Computed values

Formula, Space group, Case, Functional, Result, experimental value
Zr8Co3Cu, "C222, orthorhombic", -, DFT (r2SCAN), lattice constant a 5.401 angstrom; lattice constant b 9.098 angstrom; c-axis length 8.988 angstrom; theoretical density 7.295 g/cm3; mean NN distance 2.696 angstrom, -
La2Cr2C3, C2/m, -, hybrid DFT (HSE06), calculated band gap E_g 0.00 eV, -
GdCuAl4Ge2, "R-3m, rhombohedral", -, hybrid DFT (HSE06), ΔH_f -0.38 eV atom⁻¹, -
CaTi2O4, "Cmcm, orthorhombic", biaxially strained by -0.5% in the (001) plane, DFT (r2SCAN), DOS within ~0.4 eV of E_F 0.422 states/eV per atom; elastic strain energy 0.685 meV atom⁻¹; avg. in-plane stress (+ = tension) -1.731 GPa, -
CoTiF6, Fm-3m, -, PBEsol+SOC, maximum atom-resolved spin moment 2.710 μ_B; max. abs. orbital moment on a single atom 0.301 μ_B, -
Ge3Sn4C5, P3m1, -, hybrid DFT (HSE06), DOS within ~0.4 eV of E_F 0.197 states/eV per atom, -
Ir5Pd, "P4/mmm, tetragonal", -, PET-OMat-S (machine-learned potential), ΔH_f 0.04 eV atom⁻¹, -
InSe, I4/mmm, -, DFT (LDA), DOS within ~0.2 eV of E_F 0.166 states/eV per atom; Fermi-surface average of v_F 5.334 10⁵ m/s, -
hexagonal BN, -, "under biaxial strain of -4.5% in the (0001) plane, other dimensions fixed", GW (G0W0@PBEsol), calculated band gap E_g 5.64 eV, "unstrained BN (hexagonal, P63/mmc): band gap 5.8 eV (298 K)"
Sc2TiN3, "Cmmm, orthorhombic", -, MACE-MPA-0 (machine-learned potential), arithmetic mean of the Voigt and Reuss shear moduli 169.1 GPa; Young's modulus (Voigt–Reuss–Hill average) 406.3 GPa; polycrystalline Poisson's ratio ν (Hill average) 0.202; longitudinal wave velocity of the polycrystalline aggregate 9.898 km s⁻¹; polycrystalline transverse sound velocity 6.052 km s⁻¹; Debye temperature Θ_D from the average sound velocity 900.6 K, -
InAlSe3, "Cmc21, orthorhombic", -, r²SCAN+rVV10, "calculated direct gap E_g,dir 1.753 eV", -
chalcopyrite ZnGeAs2, -, -, evGW@r²SCAN, calculated band gap E_g 1.22 eV, "band gap 1.16 eV (thermal gap, extrapolated to 0 K, conductivity)"
pyrite-type PdSe2, -, at 10 gigapascals, DFT (r2SCAN), volume 18.5 Å^3/atom, PdSe2 (Pbca) at ambient pressure: volume 21.20 Å³/atom (diffraction)
CrCu3, "I4/mmm, tetragonal", -, PET-OMat-S (machine-learned potential), ΔH_f 0.22 eV atom⁻¹, -
Lu3InO6, "R-3, rhombohedral", -, DFT-PBEsol, volume 13.7 Å^3/atom, -
VAu2, "Cmcm, orthorhombic", under uniaxial strain of -4.5% in the [100] direction, DFT-PBEsol, lattice constant a 8.038 angstrom; lattice constant b 4.871 angstrom; c-axis length 4.823 angstrom; theoretical density 15.65 g/cm3; mean NN distance 2.668 angstrom; minimum first-shell distance around Au 2.656 angstrom, "VAu2 (Cmcm): a = 8.482, b = 4.81, c = 4.684 Å (diffraction, on the paper's own axes)"